{"compound": "monoclinic VO3H2", "space_group": "C2/c, no. 15", "method": "r2SCAN+U+rVV10", "formation energy [eV per atom]": -1.78}
{"compound": "monoclinic ordered Sr0.2Ca0.8Se", "space_group": "C2/m, no. 12", "method": "r2SCAN+rVV10", "formation energy [eV per atom]": -2.34}
{"compound": "cubic perovskite TaKO3", "method": "DFT-r2SCAN", "formation energy [eV per atom]": -2.93, "lab value": "formation enthalpy = -1408 kJ/mol (perovskite, powder, calorimetry)"}
{"compound": "cubic In2Si2O7", "space_group": "Fd-3m, no. 227", "method": "DFT-r2SCAN", "formation energy [eV per atom]": -2.40}
{"compound": "orthorhombic CrLaOS2", "space_group": "Pnma, no. 62", "method": "DFT-r2SCAN", "formation energy [eV per atom]": -2.29}
{"compound": "monoclinic AgPO4", "space_group": "C2/c, no. 15", "method": "DFT-r2SCAN", "formation energy [eV per atom]": -1.40}
{"compound": "rhombohedral ordered Ba0.5Sr0.5Te", "space_group": "R-3m, no. 166", "method": "r2SCAN+rVV10", "formation energy [eV per atom]": -2.07}
{"compound": "NiIn2S4", "space_group": "Imma", "method": "DFT-r2SCAN", "formation energy [eV per atom]": -0.69}